With r2SCAN, we obtain for CdZnO₂ [P3m1] a computed direct band gap of 0.355 eV.

Calculations on Hf₂TiS₃Se₃ [Cm] (+1.5% equibiaxial strain in (001), other strain components zero) with HSE06 yield a computed direct band gap of 1.062 eV.

Calculations on Na₂H₃CO₄F [P2₁/m] ((010) in-plane biaxial strain of -2%) with PBE+D3(BJ) yield a computed direct band gap of 5.459 eV.

With GW (G0W0 from PBEsol), we obtain for ZrSiO₄ (zirconium orthosilicate) [Cmmm] a computed direct band gap of 3.212 eV.

With GW (G0W0 from PBE), we obtain for Sc₃InN₄ [Cmmm] a computed direct band gap of 1.720 eV.

With PBE0@PBE, we obtain for Sn₂Si₃ [Cm] (+2% equibiaxial strain in (001), other strain components zero) (remark: doubtful: the step to a band edge, which was taken from another method's bands, may not hold here) a computed direct band gap of 1.388 eV.

With revTPSS, we obtain for InGa₃PAs₃ [Pm] (uniaxial [010] strain of -0.75%) a computed direct band gap of 0.334 eV.

Calculations on Ga2Al5As5Sb2 [R3m] with LDA yield a computed direct band gap of 0.549 eV.

With HSE06@PBE, we obtain for AlBN2 [C2/m] (at 4.5 GPa) a computed direct band gap of 4.056 eV.

With r2SCAN, we obtain for CdFe₂O₄ (cadmium ferrite) [I4₁/amd] (shear strain of +3% between the [110] and [001] directions) a computed direct band gap of 1.044 eV. Experiment gives CdFe2O4 (alloy, Fd-3m) a smallest direct gap of 2.1 eV (film, 130 nm, optical absorption).

Calculations on Sr₂TlAsI₂ [P6̄m2] with GW (G0W0 from PBEsol) yield a computed direct band gap of 1.231 eV.

Calculations on calcite-type cadmium carbonate with HSE06@PBE yield a computed direct band gap of 5.471 eV.

Calculations on Al2AsSb [R3m] with r2SCAN yield a computed direct band gap of 0.889 eV.

With HSE06, we obtain for Si₆Ge₅Sn [Cm] (shear strain of +4.5% between the [010] and [100] directions) a computed direct band gap of 0.782 eV.

With HSE06, we obtain for Mg₄S₃Te [P3m1] a computed direct band gap of 1.839 eV.

With HSE03, we obtain for α-vanadium(V) oxide [Pmmn] (under 1 GPa) a computed direct band gap of 3.273 eV. In experiments on V2O5 (Pmmn) at ambient pressure, the smallest direct gap is 2.3 eV (powder, diffuse reflectance).

Calculations on SnSiO₄ [Cmmm] (+1% strain along [100], no Poisson relaxation) with HSE06@PBE yield a computed direct band gap of 3.516 eV.

Calculations on MgZnSe2 [P3m1] (+1% uniaxial strain along [1-100]) with LDA (VWN) yield a computed direct band gap of 1.276 eV.

With HSE06, we obtain for Na₂Cu₂TeO₆ [C2/m] a computed direct band gap of 3.841 eV and a maximum local spin moment of 0.735 μ_B.

With HSE06, we obtain for InGaAl₂S₆ [Cm] a computed direct band gap of 2.150 eV.

Calculations on 2H-AuAlO₂ [P6₃/mmc] with HSE06@PBE yield a computed direct band gap of 2.523 eV.

Calculations on HgZnS2 [P3m1] with GLLB-SC yield a computed direct band gap of 1.353 eV.

With r²SCAN+rVV10, we obtain for ScPb2TaO6 [Amm2] (+0.5% uniaxial strain along [001]) a computed direct band gap of 3.286 eV.

With HSE06, we obtain for Li₂ScBiS₄ [C2/m] a computed direct band gap of 2.770 eV.